First-principles data

r2SCAN+U run on triclinic K₂Ni₂F₉ [P1, no. 1] finished: maximum local magnetic moment = 0.88 μ_B, volume magnetization μ0M = 0.06 T
DFT (r2SCAN) run on cubic Sc₄Co₇Ge₆ [Im-3m, no. 229] finished: maximum local magnetic moment = 0.88 μ_B, volume magnetization μ0M = 0.00 T, unsigned degree of spin polarisation at EF = 0.0 %
r2SCAN+U+rVV10 run on orthorhombic RbCrCl₃ [Cmcm, no. 63] finished: maximum local magnetic moment = 3.42 μ_B, volume magnetization μ0M = 0.00 T, min(E_non-FM) − EFM = -61 meV per magnetic atom
DFT (r2SCAN) run on Hf2Mn3Si [P63/mmc] finished: maximum local magnetic moment = 2.68 μ_B, volume magnetization μ0M = 0.19 T, unsigned degree of spin polarisation at EF = 2 %, min(E_non-FM) − EFM = -58 meV per magnetic atom
DFT (r2SCAN) run on MnPdGe [P4/nmm] finished: maximum local magnetic moment = 3.76 μ_B, volume magnetization μ0M = 0.87 T, unsigned degree of spin polarisation at EF = 23 %, min(E_non-FM) − EFM = 7 meV per magnetic atom [expt.: MnPdGe (P-62m): net moment 1.17 μB/atom (at 6 K)]
DFT (r2SCAN) run on orthorhombic NaCuVS₃ [Pnma, no. 62] (remark: the magnetic order is undecided) finished: maximum local magnetic moment = 1.07 μ_B, volume magnetization μ0M = 0.10 T
r2SCAN+rVV10 run on orthorhombic RbGdTeS [Pmmn, no. 59] finished: maximum local magnetic moment = 6.98 μ_B, volume magnetization μ0M = 0.00 T, min(E_non-FM) − EFM = -3 meV per magnetic atom
r2SCAN+rVV10 run on tetragonal LiV₂O₂F [I4/mmm, no. 139] finished: maximum local magnetic moment = 2.06 μ_B, volume magnetization μ0M = 0.00 T, min(E_non-FM) − EFM = -375 meV per magnetic atom
DFT (r2SCAN) run on tetragonal FeCuP [P4/nmm, no. 129] finished: maximum local magnetic moment = 1.33 μ_B, volume magnetization μ0M = 0.00 T, unsigned degree of spin polarisation at EF = 0.0 %, min(E_non-FM) − EFM = -22.5 meV per magnetic atom
DFT (r2SCAN) run on orthorhombic CaO₆ [Ccce, no. 68] finished: maximum local magnetic moment = 0.32 μ_B, volume magnetization μ0M = 0.00 T, min(E_non-FM) − EFM = -3.3 meV per magnetic atom
r2SCAN+U run on Ba2NiRuO6 [C2/m] finished: maximum local magnetic moment = 1.71 μ_B, volume magnetization μ0M = 0.00 T, min(E_non-FM) − EFM = -7 meV per magnetic atom
DFT-LDA run on monoclinic Co₂IrGa₂ [P2/m, no. 10] (remark: the magnetic order is undecided) finished: maximum local magnetic moment = 1.46 μ_B, volume magnetization μ0M = 0.00 T, unsigned degree of spin polarisation at EF = 0.0 %, min(E_non-FM) − EFM = -2 meV per magnetic atom
DFT (PBE) run on orthorhombic NaBaGdTe₃ [Cmcm, no. 63] finished: maximum local magnetic moment = 6.91 μ_B, volume magnetization μ0M = 0.00 T, min(E_non-FM) − EFM = -3 meV per magnetic atom
DFT (r2SCAN) run on cubic Mn₂PN₄ [Fd-3m, no. 227] finished: maximum local magnetic moment = 2.19 μ_B, volume magnetization μ0M = 0.97 T, unsigned degree of spin polarisation at EF = 82 %, min(E_non-FM) − EFM = 24 meV per magnetic atom
DFT (PBE) run on Rb2NaCrF6 [Fm-3m] finished: maximum local magnetic moment = 2.38 μ_B, volume magnetization μ0M = 0.22 T, min(E_non-FM) − EFM = 0.0 meV per magnetic atom
DFT (r2SCAN) run on rhombohedral LiMn₃Te₄ [R-3m, no. 166] finished: maximum local magnetic moment = 4.32 μ_B, volume magnetization μ0M = 0.25 T, unsigned degree of spin polarisation at EF = 74 %, min(E_non-FM) − EFM = -20.8 meV per magnetic atom
DFT (PBE) run on hexagonal LiMnBO₃ [P-6, no. 174] finished: maximum local magnetic moment = 3.98 μ_B, volume magnetization μ0M = 0.00 T, min(E_non-FM) − EFM = -43 meV per magnetic atom
r2SCAN+U+rVV10 run on triclinic Na₂Fe₃O₆ [P-1, no. 2] finished: maximum local magnetic moment = 3.96 μ_B, volume magnetization μ0M = 0.00 T, min(E_non-FM) − EFM = -33 meV per magnetic atom
r2SCAN+rVV10 run on orthorhombic K₂CoO₂ [Ibam, no. 72] finished: maximum local magnetic moment = 2.30 μ_B, volume magnetization μ0M = 0.00 T, min(E_non-FM) − EFM = -36.3 meV per magnetic atom
DFT (r2SCAN) run on pyrochlore Yb₂Ti₂O₇ (remark: the magnetic order is undecided) finished: maximum local magnetic moment = 0.90 μ_B, volume magnetization μ0M = 0.19 T [expt.: ordered moment 0.95 μB (for Yb, at 0.06 K, by neutron diffraction, on a powder)]
DFT (r2SCAN) run on tetragonal LiMnVF₆ [P4₂nm, no. 102] finished: maximum local magnetic moment = 4.20 μ_B, volume magnetization μ0M = 0.00 T, min(E_non-FM) − EFM = -28 meV per magnetic atom
DFT (PBE) run on CeIr2GaSi [P4/nmm] finished: maximum local magnetic moment = 0.41 μ_B, volume magnetization μ0M = 0.00 T, unsigned degree of spin polarisation at EF = 0.0 %, min(E_non-FM) − EFM = -0.6 meV per magnetic atom
DFT (r2SCAN) run on monoclinic CaMn₃TiO₈ [Cm, no. 8] (remark: the magnetic order is undecided) finished: maximum local magnetic moment = 4.08 μ_B, volume magnetization μ0M = 0.08 T, min(E_non-FM) − EFM = -19 meV per magnetic atom
r2SCAN+U+rVV10 run on monoclinic CoThI₆ [C2, no. 5] finished: maximum local magnetic moment = 2.64 μ_B, volume magnetization μ0M = 0.00 T, min(E_non-FM) − EFM = -1 meV per magnetic atom
r2SCAN+rVV10 run on SrMnO2 [P3121] finished: maximum local magnetic moment = 3.44 μ_B, volume magnetization μ0M = 0.00 T, min(E_non-FM) − EFM = -207.6 meV per magnetic atom
DFT (r2SCAN) run on rhombohedral Cs₂Ag₃HfF₁₂ [R-3m, no. 166] finished: maximum local magnetic moment = 0.53 μ_B, volume magnetization μ0M = 0.03 T, min(E_non-FM) − EFM = -89 meV per magnetic atom
r2SCAN+U run on triclinic FeTiO₃ [P1, no. 1] finished: maximum local magnetic moment = 3.37 μ_B, min(E_non-FM) − EFM = -27.8 meV per magnetic atom [expt.: FeTiO3 (ilmenite, R-3): ordered moment 4 μB (for Fe)]
DFT (PBEsol) run on elpasolite Rb₂NaYbF₆ (remark: the magnetic order is undecided) finished: maximum local magnetic moment = 0.91 μ_B, volume magnetization μ0M = 0.07 T, unsigned degree of spin polarisation at EF = 100 %, min(E_non-FM) − EFM = 2 meV per magnetic atom
DFT (r2SCAN) run on L10 MnIr [P4/mmm] finished: maximum local magnetic moment = 3.42 μ_B, volume magnetization μ0M = 0.00 T, unsigned degree of spin polarisation at EF = 0.0 %, min(E_non-FM) − EFM = -185 meV per magnetic atom
r2SCAN+rVV10 run on rhombohedral Sr₂CrRuO₆ [R-3, no. 148] finished: maximum local magnetic moment = 2.13 μ_B, volume magnetization μ0M = 0.00 T, min(E_non-FM) − EFM = -299 meV per magnetic atom
DFT (r2SCAN) run on monoclinic Rb₄CuO₄ [Cm, no. 8] finished: maximum local magnetic moment = 0.42 μ_B, volume magnetization μ0M = 0.06 T, min(E_non-FM) − EFM = 0.0 meV per magnetic atom
DFT (r2SCAN) run on orthorhombic MnFeAl₄ [F222, no. 22] finished: maximum local magnetic moment = 2.77 μ_B, volume magnetization μ0M = 0.14 T, unsigned degree of spin polarisation at EF = 88 %, min(E_non-FM) − EFM = -161.3 meV per magnetic atom